{"formula": "Lu₂S₃", "sg": "Pnma", "xc": "r2SCAN+D3(BJ)", "optical transition energy (median) [eV]": 5.987}
{"formula": "Al₄As₃Sb", "sg": "P-4m2", "xc": "MS1", "E_form [eV/atom]": -0.49}
{"formula": "TaLaBa₂O₆", "sg": "R-3", "xc": "HSE06+BSE", "remark": "doubtful", "Eb (lowest direct exciton) [eV]": 0.670, "EX (lowest bright state) [eV]": 4.792, "refractive index n at 589 nm with electron-hole interaction": 2.193}
{"formula": "Sr2CaCoS6", "sg": "P21/c", "case": "spins ferromagnetic", "xc": "r²SCAN", "unit cell dimension a [Å]": 5.685, "lattice parameter b [Å]": 7.420, "lattice constant c [Å]": 11.69, "density [g/cm^3]": 3.498, "average nearest-neighbor distance ⟨dNN⟩ [Å]": 2.471, "lattice angle β of the conventional cell [°]": 116.1}
{"formula": "ZrPdF₆", "sg": "R-3", "xc": "PBEsol+DMFT", "largest lasting magnetic moment of any d shell in the paramagnetic regime [μB]": 1.850, "largest instantaneous d-shell magnetic moment [μB]": 1.888}
{"formula": "C₁₁H₁₅CuCl₂N₂O₂", "sg": "P1", "xc": "r2SCAN+D3(BJ)-ATM", "harmonic mean of the directional hole effective masses [m₀]": 3.494}
{"formula": "Mo₆WNb", "sg": "P4/mmm", "xc": "PET-OMat-S (machine-learned potential)", "lowest Γ-point phonon frequency excluding acoustic modes (imaginary reported as negative) [1/cm]": 130.4}
{"formula": "Fe5Pt3", "sg": "I-4m2", "case": "at 3 GPa", "xc": "GGA-PBEsol", "unit cell dimension a [Å]": 3.697, "lattice constant c [Å]": 14.93, "density [g/cm^3]": 14.07, "average nearest-neighbor distance ⟨dNN⟩ [Å]": 2.578, "d_min(Pt–first shell) [Å]": 2.569, "maximum first-shell bond length around platinum [Å]": 2.677}
{"formula": "3R-NbS₂", "xc": "rev-vdW-DF2", "average volume per atom [Å³/atom]": 19.2}
{"formula": "Ir₃Co", "sg": "I4/mmm", "case": "at the lattice parameters of CoPt₃", "xc": "HISS", "magnetization M [μB/atom]": 0.73}
{"formula": "C8H5ClN4", "sg": "P-1", "case": "at 1.5 GPa", "xc": "r2SCAN+D3(BJ)-ATM", "average volume per atom [Å³/atom]": 10.0, "expt.": "C8H5ClN4 (P-1) at ambient pressure: volume = 11.48 Å³/atom (187 K, diffraction)"}
{"formula": "Ag₄CoY₅", "sg": "P4/mmm", "xc": "PET-OMat-S (machine-learned potential)", "bulk modulus K [GPa]": 68}